BaSrMgGa2Bi4 (space group Cm) | r²SCAN | volume: 31 Å³ per atom
cubic Pt$_7$Ni (space group Fm$\bar{3}$m), uniaxial strain ε = -2% along [111] | r²SCAN (remark: doubtful) | volume: 15 Å³ per atom
cubic LiMgPdSn (space group F$\bar{4}$3m) | PET-OMat-S (machine-learned potential) | volume: 17 Å³ per atom; vs expt.: volume 16.54 Å³/atom (diffraction)
orthorhombic CuIrNi$_2$Al$_4$ (space group Pmm2) | r²SCAN | volume: 12 Å³ per atom
orthorhombic Ti$_2$Pd$_2$GaSb (space group Ama2), at p = 5 GPa | r²SCAN | volume: 18 Å³ per atom
rhombohedral CdSiBr$_6$ (space group R$\bar{3}$) | r²SCAN | volume: 27 Å³ per atom
cubic Hf$_4$BC$_3$ (space group Pm$\bar{3}$m), uniaxial strain ε = +0.8% along [111] | BLYP | volume: 13 Å³ per atom
tetragonal PtAg$_3$ (space group I4/mmm) | EAM (force field) | volume: 16 Å³ per atom